DFT results

r2SCAN gives MgZnO2 (P-6m2) a formation energy ΔE_cp relative to the most competing phases of 59 meV/atom.
HSE06 gives tetragonal AgCuB2Se4 (I-4) a calculated energy gap of 2.64 eV.
r2SCAN predicts that the (110) surface of TlZn2AuTe4 (I-42m) has a surface formation energy of 0.24 J/m².
LDA predicts that the (301) face of tetragonal Mg5In2Ga (I4/mcm) has an electron work function of 3.94 eV.
r2SCAN gives trigonal Ni3Hf7S14 (P-3) a D_calc of 6.81 g/cm3, a formation energy ΔE_cp relative to the most competing phases of 47 meV/atom and a DOS at E_F of 0.11 per eV per atom.
r2SCAN+U predicts that monoclinic La5Co3NbO13 (P2_1) (remark: the magnetic order is undecided) has a net spin moment of 0.00 μB per atom.
r2SCAN+rVV10 gives tetragonal SrIrAs (P4/nmm) an E_f of -0.70 eV/atom.
r2SCAN predicts that tetragonal Nb8Mo6O7 (P4/mmm) has a cell volume per atom of 13.5 Å^3/atom.
r2SCAN predicts that FeCo3Ni4 (I4/mmm) has a shear modulus μ of 98 GPa and an E-modulus of 255 GPa.
r2SCAN predicts that the (221) face of AuCu3-type YbSn3 has an electron work function of 3.82 eV.
Boltzmann equation in r2SCAN+rVV10 predicts that tetragonal Cs2MgSnTe4 (I-42m) (temperature: 300) has an average lattice thermal conductivity at room temperature (r2SCAN+rVV10) of 1.03 W/m·K, a r2SCAN BTE phonon thermal conductivity κ_ph in the direction of poorest heat conduction at room temperature of 0.78 W/m·K, a ratio of maximum to minimum directional lattice thermal conductivity at room temperature from the Boltzmann transport equation with the r2SCAN functional of 1.97, an average relative linewidth ⟨Γ/ω⟩ at room temperature from the r2SCAN phonon Boltzmann equation of 2.00 % and a fractional contribution of intermode tunnelling to κ_ph at room temperature from the phonon Boltzmann equation in r2SCAN of 6.12 %.
Boltzmann equation in r2SCAN gives xenotime yttrium(III) phosphate (temperature: 300) a directionally averaged lattice contribution to the thermal conductivity at room temperature (DFT, r2SCAN) of 17.2 W/m·K, a r2SCAN BTE phonon thermal conductivity κ_ph in the direction of poorest heat conduction at room temperature of 14.57 W/m·K, a ratio of maximum to minimum directional lattice thermal conductivity at room temperature from the Boltzmann transport equation with the r2SCAN functional of 1.54, an average relative linewidth ⟨Γ/ω⟩ at room temperature from the r2SCAN phonon Boltzmann equation of 0.91 % and a fractional contribution of intermode tunnelling to κ_ph at room temperature from the phonon Boltzmann equation in r2SCAN of 2.07 %. Experiment gives it a thermal conductivity of 12.02 W/(m K) (polycrystal, 98% dense, 293 K, from thermal diffusivity and specific heat).
r2SCAN+U predicts that rhombohedral Dy7ScMo6O30 (R-3) (treated as non-magnetic) has a shear modulus μ of 62.5 GPa and an E-modulus of 165 GPa.
r2SCAN predicts that the (111) surface of ZrPtSn (F-43m) has a surface formation energy of 1.71 J/m².
r2SCAN+rVV10 predicts that cubic CaPr3Te4 (Pm-3m) has a transparency bandwidth above the lowest plasmon energy of 0.00 eV, a width of the energy window where the principal components of Re ε differ in sign of 0.00 eV, a CIE 1976 a,b chroma of 24, a lightness in CIE L*a*b* colour space of 37, an a* of 14 and a b* (yellowness/blueness) of -20.
r2SCAN gives cubic PbIn8O8 (Fm-3m) a net spin moment of 0.00 μB per atom.
r2SCAN gives Be2SiO4 (Pmn21) (temperature: 300) a lattice thermal conductivity along the most conductive direction at room temperature (BTE, r2SCAN) of 86.14 W/m·K, an isotopically pure average lattice thermal conductivity at room temperature (r2SCAN, BTE) of 71.16 W/m·K, a four-phonon (4ph) share of scattering among the phonons responsible for heat transport at room temperature from the Peierls–Boltzmann equation in r2SCAN of 1.9 %, a thermal-conductivity-weighted median phonon mean free path at room temperature from r2SCAN BTE calculations of 139.7 nm, a κ_ph,a (300 K, r2SCAN BTE) of 56.69 W/m·K and a lattice thermal conductivity along the b axis at room temperature (BTE, r2SCAN) of 68.53 W/m·K.
r2SCAN gives tetragonal ReGaGe (I4mm) an E_f of -0.04 eV/atom.
r2SCAN gives tetragonal molybdenum monocarbide (I4_1md) (spin-orbit: if heavy) a lowest principal value of ρ_e-ph at room temperature from r2SCAN with any correction for spin-orbit interaction of 18.81 μΩ-cm, a resistivity along the most resistive direction divided by that along the least resistive (r²SCAN, any spin-orbit correction included) of 2.37, an electrical resistivity due to phonon scattering at 77 K in the Ziman approximation, using r2SCAN with any correction for spin-orbit interaction of 0.98 μΩ-cm, a (1/ρ)(dρ/dT) of the phonon-limited resistivity at room temperature in r2SCAN with any SOC correction of 0.525 % per K, a Drude relaxation time at room temperature (r2SCAN, with any spin-orbit correction) of 45.8 fs and a plasma energy ħω_p calculated with r2SCAN, including any SOC shift of 2.14 eV.
HSE06 predicts that orthorhombic LiCaN (Pna2_1) has a calculated energy gap of 2.68 eV.
r2SCAN, an upper bound predicts that monoclinic Bi2MnTiO6 (P2_1) has a polarisation switching energy barrier E_b of 103.9 meV/atom.
a Pourbaix diagram (r2SCAN+rVV10, with tabulated energies of ions and oxides) predicts that rhombohedral Mn2ZnAl6Sb6Te3 (R3) (pH: 7) has an aqueous decomposition free energy ΔG_pbx at 1.23 V and pH 7 of 5.39 eV/atom, a proportion of atoms other than O and H forming aqueous or gaseous species at 1.23 V and pH 7 of 17 % and a volume ratio of oxygen-containing solid products to the parent phase at pH 7 and 1.23 V of 1.0.
PBEsol gives tetragonal HfZr2TiReOs3 (P4mm) a compression modulus of 232 GPa.
DD-r2SCANH with spin-orbit coupling predicts that delta-GaSe (P63mc) has a calculated energy gap of 2.20 eV. In experiments on GaSe (P63mc), the band gap is 2.3 eV (film, 3 layers, 77 K, scanning tunnelling spectroscopy).
r2SCAN gives rhombohedral MgSnAsP (R3m) a D_calc of 4.94 g/cm3, a formation energy ΔE_cp relative to the most competing phases of 188 meV/atom, a cohesive energy per atom of 3.03 eV/atom and a DOS at E_F of 0.40 per eV per atom.
Boltzmann equation in PET-MAD, on a structure that the potential relaxed and DFT didn't gives tetragonal MgGa2GeN4 (I-42m) (temperature: 300) a MLIP-BTE fraction of phonon thermal conductivity arising from intermode tunneling at room temperature of 0.24 %, a relative contribution of four-phonon processes to the scattering of heat-carrying modes at room temperature, from the Boltzmann transport equation with a machine-learned potential of 2.3 %, a phonon MFP at 50% of cumulative κ_L at room temperature from the Boltzmann transport equation with an MLIP of 315.4 nm, a phonon thermal conductivity along a at room temperature from the BTE with MLIP force constants of 87.24 W/m·K, a κ_ph,b (300 K, MLIP + BTE) of 87.24 W/m·K and a phonon thermal conductivity along the c axis at room temperature from the BTE with an ML potential of 85.45 W/m·K.
r2SCAN+U predicts that monoclinic MgMnF4 (P2/c) has a D_calc of 3.65 g/cm3 and a formation energy ΔE_cp relative to the most competing phases of 7 meV/atom.
r2SCAN predicts that tetragonal LiTaN2 (I-42d) has a cell volume per atom of 13.1 Å^3/atom.
HSE06+D3 gives tetragonal AgSi2BP4 (I-42m) a cell volume per atom of 16.3 Å^3/atom.
r2SCAN+rVV10 predicts that the (010) face of orthorhombic LiPtSbS3 (P2_12_12_1) has a surface formation energy of 0.42 J/m².
r2SCAN gives orthorhombic bismuth orthovanadate (Pnc2) a compression modulus of 74 GPa. Experiment gives BiVO4 (C2/c) a bulk modulus of 150 GPa.
r2SCAN+rVV10 gives orthorhombic ZnBe2Te3 (Cmc2_1) a shear modulus μ of 36 GPa and an E-modulus of 88 GPa.